DFT results

Task: estimate the MACE-MPA-0 (machine-learned potential) result for Mg₂CaBN₃ in P6₃/mmc (remark: without LO-TO splitting).
Answer: highest-frequency Γ mode without LO–TO splitting 1779 cm⁻¹

Task: estimate the Stillinger-Weber (force field) result for ordered Cd₀.₆Hg₀.₄Te in R3m (remark: without LO-TO splitting).
Answer: highest-frequency Γ mode without LO–TO splitting 202 cm⁻¹

Task: estimate the rVV10 result for 3R-GaSe (+2% uniaxial strain along [1-100], other dimensions held) (remark: without LO-TO splitting).
Answer: highest-frequency Γ mode without LO–TO splitting 282 cm⁻¹
Experimentally, unstrained GaSe (γ, R3m) has a highest zone-centre phonon of 307.4 cm⁻¹ (single crystal, 298 K, A1 mode, Raman scattering).

Task: estimate the PBEsol result for TaFePtPd in I4̄m2 (-1% biaxial strain in the (001) plane) (remark: without LO-TO splitting).
Answer: highest-frequency Γ mode without LO–TO splitting 184 cm⁻¹

Q: What does PET-MAD-S 1.6 (machine-learned potential) give for ZnRhCuSi in F-43m (remark: without LO-TO splitting)?
A: The highest-frequency Γ mode without LO–TO splitting is 256 cm⁻¹.

Task: estimate the HSE06 result for rock-salt TiC in Fm-3m (+2% uniaxial strain along [111]) (remark: without LO-TO splitting).
Answer: highest-frequency Γ mode without LO–TO splitting 525 cm⁻¹

Task: estimate the MACE-MPA-0 (machine-learned potential) result for Ta₈Si₃C in P422 (remark: without LO-TO splitting).
Answer: highest-frequency Γ mode without LO–TO splitting 408 cm⁻¹

Q: What does r2SCAN give for BiPO₄ in Cmcm (at 6 GPa) (remark: without LO-TO splitting)?
A: The highest-frequency Γ mode without LO–TO splitting is 1083 cm⁻¹.
When BiPO4 (P21/c) at ambient pressure is measured, the highest zone-centre phonon is 1076 cm⁻¹ (FTIR of powder).

Q: What does r2SCAN give for La₄S₂TeSeH₄ in C2/m (-0.75% biaxial strain in the (010) plane) (remark: without LO-TO splitting)?
A: The highest-frequency Γ mode without LO–TO splitting is 1078 cm⁻¹.

Task: estimate the r2SCAN result for Mg2Cd2SSe3 in P3m1 (+2% biaxial strain in the (11-20) plane) (remark: without LO-TO splitting).
Answer: highest-frequency Γ mode without LO–TO splitting 346 cm⁻¹

Q: What does r²SCAN+D3(BJ) give for ZnHfF₆ in R3̄ (remark: without LO-TO splitting)?
A: The highest-frequency Γ mode without LO–TO splitting is 645 cm⁻¹.

Task: estimate the r2SCAN result for AlPbO₃ in P3̄1m (remark: without LO-TO splitting).
Answer: highest-frequency Γ mode without LO–TO splitting 687 cm⁻¹

Q: What does PET-MAD-S 1.6 (machine-learned potential) give for SrAuZn2Sn in I4mm (remark: without LO-TO splitting)?
A: The highest-frequency Γ mode without LO–TO splitting is 164 cm⁻¹.

Task: estimate the PBEsol result for La₂Fe₂Al₂C in C2/m (+1.6% biaxial strain in the (001) plane) (remark: without LO-TO splitting).
Answer: highest-frequency Γ mode without LO–TO splitting 849 cm⁻¹

Task: estimate the PET-OMAD-S (machine-learned potential) result for Ta₂Si in I4/mcm (-3% biaxial strain in the (001) plane) (remark: without LO-TO splitting).
Answer: highest-frequency Γ mode without LO–TO splitting 423 cm⁻¹

Task: estimate the PET-OMAD-S (machine-learned potential) result for BeCu₂SiS₄ in I4̄2m (remark: without LO-TO splitting).
Answer: highest-frequency Γ mode without LO–TO splitting 571 cm⁻¹

Task: estimate the PBEsol result for AgPS₃ in Immm (remark: without LO-TO splitting).
Answer: highest-frequency Γ mode without LO–TO splitting 616 cm⁻¹

Task: estimate the PBEsol result for Ti₃Ag in Pm3̄n (-3% biaxial strain in the (001) plane, other dimensions held) (remark: without LO-TO splitting).
Answer: highest-frequency Γ mode without LO–TO splitting 318 cm⁻¹

Q: What does PBEsol give for Y2ZnIn3 in Cm (remark: without LO-TO splitting)?
A: The highest-frequency Γ mode without LO–TO splitting is 190 cm⁻¹.

Task: estimate the PBEsol result for IrNiCuAl in F-43m (remark: without LO-TO splitting).
Answer: highest-frequency Γ mode without LO–TO splitting 324 cm⁻¹

Task: estimate the HSE03 result for Nb₆RuAu in Pm3̄ (remark: without LO-TO splitting).
Answer: highest-frequency Γ mode without LO–TO splitting 288 cm⁻¹

Q: What does PET-OMAD-S (machine-learned potential) give for ScAuSe₂ in R3m (remark: without LO-TO splitting)?
A: The highest-frequency Γ mode without LO–TO splitting is 281 cm⁻¹.

Q: What does PBEsol give for MgZrTeO₆ in P312 (+1% biaxial strain in the (11-20) plane) (remark: without LO-TO splitting)?
A: The highest-frequency Γ mode without LO–TO splitting is 648 cm⁻¹.

Q: What does SevenNet-0 (machine-learned potential) give for Al₄AsSe₃ in I4/mmm (on the lattice of Al4AsS3) (remark: without LO-TO splitting)?
A: The highest-frequency Γ mode without LO–TO splitting is 306 cm⁻¹.

Q: What does HSE06 give for MgTi₂O₄ in Fd3̄m (+3% biaxial strain in the (110) plane) (remark: without LO-TO splitting)?
A: The highest-frequency Γ mode without LO–TO splitting is 633 cm⁻¹.

Task: estimate the HSE12s result for Cd5ZnSSe5 in R3 (-1% biaxial strain in the (0001) plane) (remark: without LO-TO splitting).
Answer: highest-frequency Γ mode without LO–TO splitting 276 cm⁻¹

Q: What does PBEsol give for LiCo₂GaO₄ in I4̄2m (remark: not the ground state; without LO-TO splitting)?
A: The highest-frequency Γ mode without LO–TO splitting is 605 cm⁻¹.

Task: estimate the MACE-MPA-0 (machine-learned potential) result for Ga4As3Sb in R3m (remark: without LO-TO splitting).
Answer: highest-frequency Γ mode without LO–TO splitting 241 cm⁻¹

Task: estimate the Stillinger-Weber (force field) result for ordered Zn₀.₅Hg₀.₅Se in Cm (-1% uniaxial strain along [001]) (remark: without LO-TO splitting).
Answer: highest-frequency Γ mode without LO–TO splitting 315 cm⁻¹

Task: estimate the r2SCAN result for Pt₂Ge₂TeS in P2₁ (at 10 GPa) (remark: without LO-TO splitting).
Answer: highest-frequency Γ mode without LO–TO splitting 330 cm⁻¹

Q: What does PET-OMat-S (machine-learned potential) give for VW₂TiSi₈ in P4/mmm (remark: without LO-TO splitting)?
A: The highest-frequency Γ mode without LO–TO splitting is 401 cm⁻¹.

Task: estimate the PBEsol result for Ga₃Al₂PAs₄ in R3m (-1.6% uniaxial strain along [11-20]) (remark: without LO-TO splitting).
Answer: highest-frequency Γ mode without LO–TO splitting 380 cm⁻¹